- (11-20)-oriented PbSnSTe surface (R3m, no. 160), 8.8 Å thin film: HSE06@PBE calculated band gap 1.4 eV
- ordered Hf0.5Zr0.5SnS4 (Pm, no. 6), 2D slab, 1L: r2SCAN+D3(BJ)-ATM calculated band gap 1.7 eV
- (010)-oriented Ta5WC6 surface (Cmmm, no. 65), 13.4 Å thin film: DFT (PBE) calculated band gap 0.0 eV
- 2H-tungsten disulfide, 2D slab, 5 monolayers: DFT (PBEsol) calculated band gap 1.1 eV; vs experiment: WS2 (2H monolayer, P63/mmc): optical gap = 2.02 eV (monolayer, film, 80 K, photoluminescence)
- W2C (Pbcn): RPBE calculated band gap 0.0 eV; vs experiment: band gap = 0 eV (orthorhombic, metallic, no gap)
- (110)-oriented CoCuAl surface (F-43m, no. 216), 7.9 Å thin film: DFT (PBEsol) calculated band gap 0.0 eV
- (100)-oriented theta-alumina surface, 5.8 Å thin film: HSE06 hybrid DFT calculated band gap 6.0 eV; vs experiment: bulk Al2O3 (θ, C2/m): band gap = 7.4 eV
- TiGe (P6_3/mmc, no. 194): PBE+SOC calculated band gap 0.0 eV
- WMo2S6 (Cm): HSE06@PBE calculated band gap 1.3 eV
- lanthanum, film, in (0001) orientation,, t ≈ 9 Å, outermost La atoms replaced with Y: PBE+SOC calculated band gap 0.0 eV
- ordered MoTe0.5S1.5 (Cm, no. 8), 2D slab, 1L: vdW-DF calculated band gap 1.5 eV
- (11-20)-oriented InGaBP3 surface (P3m1, no. 156), 3.7 Å thin film: HSEsol calculated band gap 2.3 eV
- InAlMgO4 (R3m, no. 160): DFT-LDA calculated band gap 2.6 eV
- aluminum antimonide (R-3m, no. 166): r2SCAN+D3(BJ) calculated band gap 0.0 eV; vs experiment: AlSb (F-43m): band gap = 1.65 eV (300 K)
- LuSbO3 (R-3, no. 148): r2SCAN meta-GGA calculated band gap 3.3 eV
- (110)-oriented β-yttrium disilicate surface (C2/m, no. 12), 10.7 Å thin film: HSE03 calculated band gap 5.6 eV
- BaSrHf2O6 (I-42m): HSE06@PBE calculated band gap 5.6 eV
- β-zirconium nitride chloride: r2SCAN meta-GGA calculated band gap 2.1 eV; vs experiment: band gap = 3.0 eV
- Mg5CdSe4S2 (Cm, no. 8): GLLB-SC calculated band gap 4.6 eV
- Hf2N2O (C2/m): PBE0+D3(BJ) calculated band gap 3.8 eV
- α-AlF3 (R-3c): DFT (PBE) calculated band gap 7.4 eV; vs experiment: band gap = 11.0 eV (approximate value)
- (100)-oriented Cs2ZrPAs surface (Immm, no. 71), 10.4 Å thin film: optB88-vdW calculated band gap 0.0 eV
- CsBa (Pm-3m, no. 221): WC calculated band gap 0.0 eV
- ZrSnGeSiO8 (P-1, no. 2): r2SCAN meta-GGA calculated band gap 3.2 eV